Within GGA-PBEsol, ordered In$_{0.75}$Al$_{0.25}$As (P3m1, trigonal) (-0.75% biaxial strain in the (0001) plane) is found to have a volume of 26.5 Å³/atom.
ordered HgS$_{0.25}$Se$_{0.75}$ (Pm, monoclinic) was studied in r2SCAN-L, where its volume equals 29.5 Å³/atom.
Within GGA-PBEsol, mohite (dicopper tin trisulfide) (at 3 GPa) is found to have a volume of 18.9 Å³/atom. In experiments on Cu2SnS3 (Cc) at ambient pressure, the volume is 20.06 Å³/atom (293 K, diffraction).
Within r2SCAN+D4, ordered Cd$_{0.5}$Zn$_{0.5}$S$_{0.75}$Te$_{0.25}$ (R3m, rhombohedral) (-1% biaxial strain in the (0001) plane) is found to have a volume of 23.9 Å³/atom.